According to HSE03, a (101̄1)-oriented rhombohedral Pd3 Rh2 surface (#166) (9.4 Å film) has an electronic DOS in a window of about ±0.2 eV centered on the Fermi energy of 1.048 states/eV per atom.

According to r²SCAN, In3Ga5P8 (Fmm2) has a cell parameter a of 7.928 Å, a lattice constant b of 7.931 Å and a c-axis length of 22.54 Å.

According to GGA-PBEsol, a (110)-oriented tetragonal Pd3 V2 surface (#139) (7.6 Å film) has an E_vac − E_F of 4.57 eV.

According to r²SCAN, trigonal Ca2 Ir1 Zn6 (#164) has a cell parameter a of 5.538 Å, a c-axis length of 6.026 Å, a ρ of 6.897 g/cm^3, an average nearest-neighbor distance ⟨d_NN⟩ of 2.692 Å and a shortest interatomic distance of 2.596 Å.

At the GGA-PBEsol level, a neutral Hf vacancy in tetragonal As3 Ge1 Hf2 (#115) (24-atom cell, from the pure elements) shows a defect formation enthalpy ΔH_f of 4.50 eV.

According to HSE12s, Sr7Ag3 (P63mc) has an electronic DOS in a window of about ±0.4 eV centered on the Fermi energy of 0.773 states/eV per atom.

According to HSE, a neutral Zr vacancy in Zr2Nb2Pd (I4/mmm) (25-atom cell) has an electronic DOS in a window of about ±0.4 eV centered on the Fermi energy of 0.694 states/eV per atom.

According to GGA-PBEsol, cubic Ir1 Mn1 Nb1 Ru1 (#216) has an elastic-constant Debye temperature T_D of 376.3 K.

According to rev-vdW-DF2, Mo-site W in orthorhombic Cl2 H2 Mo1 O3 (#31) (1 in 4) has a cell parameter a of 9.191 Å, a lattice constant b of 3.840 Å, a doped-site bond distance d_avg, averaged over the 2 nearest neighbours of 1.760 Å and a ΔV/V (per-atom volumes) of 0.045 %.

At the GGA-PBEsol level, Fe-site Br in rhombohedral Fe1 La2 Li1 O6 (#148) (1 in 4) (remark: not the ground state) shows a M_tot per cell of 9 μ_B and a max. atomic spin moment m_s of 2.216 μ_B.

According to HSEsol, a (010)-oriented orthorhombic silver indium selenide surface (12.8 Å film) has an E_vac − E_CBM of 4.54 eV.

According to r²SCAN, Sc-site Hf (site 3 of 3) in monoclinic ordered Sc₀.₃₇₅In₀.₃₇₅Al₀.₂₅N (#5) (1 in 6) has a cell parameter a of 6.410 Å, a lattice constant b of 12.86 Å, a c-axis length of 5.444 Å, a doped-site bond distance d_avg, averaged over the 6 nearest neighbours of 2.210 Å and a ΔV/V (per-atom volumes) of 0.964 %.

At the r2SCAN+SOC level, a neutral Cu-on-Zr antisite in Zr2Cu2GeSiSb2 (P-4m2) (32-atom cell, from the pure elements) (remark: doubtful: it includes the strain energy of another functional's geometry) shows a defect formation enthalpy ΔH_f of 3.36 eV.

At the r2SCAN+rVV10 level, Pt-site Cd in tetragonal platinum(II) sulfide (#131) (1 in 16) shows a substitution energy of 0.14 eV.

According to HSE, S-site P (site 1 of 4) in trigonal Hg1 S4 Se2 Zn5 (#156) (1 in 16) (remark: doubtful: the k-mesh, or the interpolation on it, may be too coarse) has a theoretical maximum gap around the Fermi energy of 1.846 eV.

According to BLYP, the (001) surface of CsO4Br (I41/amd) (11.1 Å film) (remark: doubtful: it includes the strain energy of another functional's geometry) has a specific surface energy of 0.03 J/m^2.

According to HSE12, an ultrathin sheet of triclinic I1 Si2 Te2 (#2) (1 layer) has a theoretical minimum direct band gap of 2.895 eV.

According to vdW-DF3-opt1, Nb-site Sn in orthorhombic C6 Nb1 Ta4 Ti1 (#25) (1 in 4) (remark: doubtful: it includes the strain energy of another functional's geometry) has a substitution energy of 5.67 eV.

At the HSE level, a neutral Se vacancy in tetragonal Cu1 In2 Li1 Se4 (#121) (32-atom cell) shows a theoretical maximum gap around the Fermi energy of 0.974 eV and a theoretical gap between the highest occupied and lowest unoccupied levels of 0.974 eV. In experiments on undoped Cu1 In2 Li1 Se4 (alloy, I-42d), the band gap is 1.5 eV.

At the r²SCAN level, a (110)-oriented orthorhombic Co1 Ge1 Ni1 surface (#26) (10.0 Å film) shows an average nearest-neighbor distance ⟨d_NN⟩ of 2.353 Å, a distance between the top and bottom atomic planes of the slab of 9.227 Å and a shortest interatomic distance of 2.273 Å.

According to r²SCAN, a neutral As vacancy in tetragonal As1 Cu5 Sn1 (#123) (28-atom cell) has an electronic DOS in a window of about ±0.4 eV centered on the Fermi energy of 0.278 states/eV per atom.

According to GGA-PBEsol, a (101̄0)-oriented trigonal Cd1 Pb5 S6 surface (#164) (7.1 Å film) has a specific surface energy of 0.45 J/m^2.

According to rev-vdW-DF2, a sheet of SnPtSe4 (C2/m) (3 layers) has a valence band maximum below the vacuum level of 5.52 eV.

According to LDA, a (100)-oriented orthorhombic Al1 Ga2 N2 P1 surface (#44) (10.2 Å film) has a valence band maximum below the vacuum level of 5.65 eV.

According to PET-MAD-S 1.6 (machine-learned potential), a neutral Ta vacancy (site 2 of 2) in Ta2NbV3N6 (P-6) (36-atom cell, from the pure elements) has a defect formation enthalpy ΔH_f of 4.76 eV.

According to GGA-PBEsol, a (111)-oriented cubic Mn8 N1 surface (#225) (8.2 Å film) (remark: doubtful) has a specific surface energy of 3.17 J/m^2.

According to mBEEF, cubic Co1 Mg4 (#221) has an electronic DOS in a window of about ±0.4 eV centered on the Fermi energy of 0.528 states/eV per atom.

At the HSE level, Ga-site Cu in InGaO₃ II (1 in 6) shows a substitution energy of 4.71 eV.

According to GGA-PBEsol, the (100) surface of EuIr2Si2 (I4/mmm) (8.1 Å film) has an electronic DOS in a window of about ±0.2 eV centered on the Fermi energy of 1.118 states/eV per atom, a degree of spin polarisation around E_F of 59.71 % and a max. atomic spin moment m_s of 6.799 μ_B.

According to HSEsol, TiPt6Ga (P4/mmm) has an electronic DOS in a window of about ±0.4 eV centered on the Fermi energy of 0.394 states/eV per atom.

According to GGA-PBEsol, neutral antisite Li on the Rh sublattice in cubic Ga2 Li1 Rh1 (#225) (64-atom cell, from the pure elements) (remark: doubtful) has a defect formation enthalpy ΔH_f of 1.33 eV.

According to GGA-PBEsol, a neutral Fe vacancy in tetragonal Co1 Fe1 Hf1 Si2 (#119) (25-atom cell, from the pure elements) has a defect formation enthalpy ΔH_f of 1.09 eV.